At the r²SCAN+rVV10 level, C<sub>2</sub>H<sub>8</sub>N<sub>5</sub>O<sub>3</sub>P in P2<sub>1</sub>/c, no. 14 shows a mean atomic volume of 9.1 A^3/atom. In experiments on it, the volume is 9.48 Å³/atom (120 K, diffraction).
According to r²SCAN+rVV10, copper americium chloride (CuAmCl<sub>6</sub>) in C2/m, no. 12 has a mean atomic volume of 25.2 A^3/atom.
At the r²SCAN+rVV10 level, Tl<sub>2</sub>ReBr<sub>4</sub>Cl<sub>2</sub> in C2/m, no. 12 shows a mean atomic volume of 28.4 A^3/atom.
According to r2SCAN, ordered Rb<sub>0.25</sub>K<sub>0.75</sub>H in Pm-3m, no. 221 has a mean atomic volume of 23.9 A^3/atom.